formula & space group & theory & volume [Å³ per atom] & experimental value \\
\hline
monoclinic NiWO$_4$ & P2$_1$/c & r²SCAN & 11 & NiWO4 (P2/c): volume = 10.65 Å³/atom (diffraction) \\
In3AlP4 & I-42m & HSEsol & 24 & - \\
rhombohedral Ni$_4$Al$_3$Ge & R3 & r²SCAN & 12 & - \\
rhombohedral PrInTe$_2$ & R$\bar{3}$m & r2SCAN+rVV10 & 35 & - \\
monoclinic Cu$_2$B$_2$Se$_3$S & C2 & r2SCAN+rVV10 & 16 & - \\
cubic V$_3$Re & Fm$\bar{3}$m & r²SCAN & 13 & - \\
Bi2GeSe4 & R-3m & r2SCAN+D4 & 27 & - \\
Nb5Se2 & I4/mmm & r2SCAN+rVV10 & 19 & - \\
CsZnP & P63/mmc & r2SCAN+rVV10 & 28 & - \\
cubic ZrBe$_{13}$ & Fm$\bar{3}$c & r²SCAN & 9 & - \\
VMnCo4Si2 & R-3m & r²SCAN & 11 & - \\
tetragonal Ti$_2$Cu & I4/mmm & r²SCAN & 15 & - \\